* thorium (Fm-3m), (1 1 1)-oriented surface: r2SCAN+D4 work function Φ 3.52 eV; vs lab value: Th (Fm-3m): work function 3.4 eV (value at 0 K)
* Sr3Ag3In8 (Immm): r²SCAN E_f -0.42 eV atom⁻¹
* Y3In (P63/mmc), (10-13) surface: r²SCAN specific surface energy 1.10 J m-2
* anti-K2NiF4-type Ca4P2O: r²SCAN E_f -1.91 eV atom⁻¹
* Ag2CdSnTe2Se2 (P1): r²SCAN volume per atom 30.9 Å³ per atom
* NbW2B4 (Immm), (0 1 5)-oriented surface: r²SCAN specific surface energy 2.33 J m-2
* Mg4Ir7As6 (Im-3m): r²SCAN volume per atom 15.7 Å³ per atom; vs lab value: volume 15.53 Å³/atom (diffraction)
* La4PtSi5O18 (P1): r²SCAN modulus of elasticity in shear 35 GPa, Young's modulus of elasticity 92 GPa
* ordered CdSiAs0.5P1.5 (C2): HSE E_f -0.25 eV atom⁻¹
* Ag2HgGeSeS3 (Cm), (0 1 0)-oriented surface: r2SCAN+rVV10 (remark: perhaps lowered by a distortion) specific surface energy 0.48 J m-2
* CaInO2Cl (C2/m): r2SCAN+rVV10 conduction-band density of states effective mass 0.42 m_e, hole DOS mass 14.46 m_e, closest approach in energy of the next band to the lowest conduction band in the vicinity of the CBM 2.80 eV, m*_e along the lightest axis 0.37 m_e, electron effective mass in the heaviest direction 0.52 m_e, absolute CBM offset between spin channels 0.00 eV
* olivine cadmium orthogermanate: r2SCAN+rVV10 density 6.30 g cm⁻³, decomposition energy ΔE_d (compound minus competing phases) -14 meV atom⁻¹, atomization energy per atom 4.16 eV atom⁻¹; vs lab value: density 6.4 g/cm³ (olivine, direct density measurement)